{"formula": "ZrGe₃O₈", "sg": "#8", "xc": "PBE", "calculated band gap [eV]": 1.90}
{"formula": "Si₃H", "case": "2D sheet, -2% biaxial strain in its plane", "xc": "HSE06", "calculated band gap [eV]": 1.46}
{"formula": "ZnGeO₂", "sg": "#99", "case": "on the lattice of SnGeO2", "xc": "PBE0@PBE", "calculated band gap [eV]": 2.94}
{"formula": "CdBr₂", "case": "2D sheet", "xc": "HSE06", "calculated band gap [eV]": 4.64}
{"formula": "MgZn3O4", "sg": "Pm", "case": "at 6 GPa", "xc": "GW (G0W0 from PBE)", "calculated band gap [eV]": 2.62, "experiment": "Mg0.25Zn0.75O (alloy, wurtzite, P63mc): band gap 3.8 eV (film, 300 K, optical absorption)"}
{"formula": "trigonal SbI₃", "case": "+2% biaxial strain in the (0001) plane", "xc": "HSE06@PBE", "calculated band gap [eV]": 2.53, "experiment": "unstrained SbI3 (R-3): band gap 2.2 eV"}
{"formula": "W₂SSe₃", "sg": "#31", "case": "-0.75% biaxial strain in the (001) plane", "xc": "PBE0@PBE", "calculated band gap [eV]": 1.95}
{"formula": "InAlO3", "sg": "R3c", "xc": "PBE", "calculated band gap [eV]": 2.53}
{"formula": "Al₂InGaO₆", "sg": "#187", "xc": "PBEsol", "calculated band gap [eV]": 1.98}
{"formula": "NaNbO₃", "sg": "#38", "case": "-3% uniaxial strain along [010], other dimensions held", "xc": "WC", "calculated band gap [eV]": 1.99, "experiment": "unstrained NaNbO3 (orthorhombic perovskite, Pbcm): band gap 3.45 eV"}
{"formula": "LiAuO", "sg": "#70", "case": "-1.5% uniaxial strain along [100]", "xc": "PBE", "calculated band gap [eV]": 0.73}
{"formula": "CsLiSnN2", "sg": "P-4m2", "case": "-0.5% biaxial strain in the (001) plane", "xc": "WC", "calculated band gap [eV]": 0.61}
{"formula": "HfMo2C2Si", "sg": "P3m1", "xc": "PBE", "calculated band gap [eV]": 0.00}
{"formula": "MoTe₂", "case": "2D sheet", "xc": "HSE06", "calculated band gap [eV]": 1.74}
{"formula": "4H-SiC", "case": "started as P63mc (form 1)", "xc": "PBEsol", "calculated band gap [eV]": 2.11, "experiment": "band gap 3.3 eV (4H, approximate)"}
{"formula": "TaSSe", "sg": "P-3m1", "case": "P-3m1 order with 25% unlike pairs", "xc": "r2SCAN", "calculated band gap [eV]": 0.00, "experiment": "TaSSe (phase not stated): band gap 0 eV (a metal, no gap)"}
{"formula": "InGaSb₂", "sg": "#21", "xc": "HSE06", "calculated band gap [eV]": 0.00, "experiment": "Ga0.5In0.5Sb (alloy, F-43m): band gap 0.34 eV"}
{"formula": "CoNiTi₂O₆", "sg": "#146", "case": "+3.6% uniaxial strain along [0001], other dimensions held", "xc": "HSE03", "remark": "not the ground state", "calculated band gap [eV]": 3.37}
{"formula": "InAu7O4", "sg": "C2/m", "case": "+3% biaxial strain in the (100) plane", "xc": "LDA", "calculated band gap [eV]": 0.46}
{"formula": "alpha-AlF₃", "sg": "#167", "xc": "HSE06@PBE", "calculated band gap [eV]": 10.28, "experiment": "band gap 11.0 eV (approximate value)"}
{"formula": "B3As3N8", "sg": "Pm", "xc": "PBE", "calculated band gap [eV]": 0.92}
{"formula": "MoO₃-II", "sg": "#11", "case": "+1.6% uniaxial strain along [010], other dimensions held", "xc": "r2SCAN+rVV10", "calculated band gap [eV]": 2.24, "experiment": "unstrained MoO3 (orthorhombic alpha-MoO3, Pnma): band gap 3.2 eV"}
{"formula": "MgCdAsCl", "sg": "#187", "xc": "SCAN", "calculated band gap [eV]": 0.17}
{"formula": "Hf3ZrO8", "sg": "P1", "case": "+1% biaxial strain in the (001) plane", "xc": "optB88-vdW", "calculated band gap [eV]": 4.10}
{"formula": "Al₂O₃", "sg": "#160", "case": "+2.4% uniaxial strain along [0001]", "xc": "GW (G0W0 from PBE)", "calculated band gap [eV]": 6.28, "experiment": "unstrained Al2O3 (α (sapphire), R-3c): band gap 8.8 eV"}
{"formula": "RuPtAgAl", "sg": "#216", "xc": "PBEsol", "calculated band gap [eV]": 0.00}
{"formula": "MgTe", "sg": "F-43m", "xc": "HSE06", "calculated band gap [eV]": 3.19, "experiment": "band gap 3.5 eV (quoted in the Experimental column of Table 1)"}
{"formula": "TiSi₃C₄", "sg": "#115", "xc": "optB86b-vdW", "calculated band gap [eV]": 1.09}
{"formula": "TaCrN₂", "sg": "#44", "xc": "PBEsol", "calculated band gap [eV]": 0.00}
{"formula": "In₅Ga₃N₈", "sg": "#35", "xc": "HSE06@PBE", "calculated band gap [eV]": 1.07}
{"formula": "SnSi11", "sg": "P-4m2", "case": "+2% biaxial strain in the (001) plane", "xc": "HSE06", "calculated band gap [eV]": 0.70}
{"formula": "InAlN2", "sg": "P3m1", "case": "+4.5% biaxial strain in the (0001) plane, other dimensions held", "xc": "HSE06@PBE", "calculated band gap [eV]": 1.58, "experiment": "Al0.5In0.5N (alloy, wurtzite, P63mc): optical gap 2.56 eV (film, sputtered on sapphire, degenerate n-type 10^20-10^21 cm-3, Burstein-Moss shifted)"}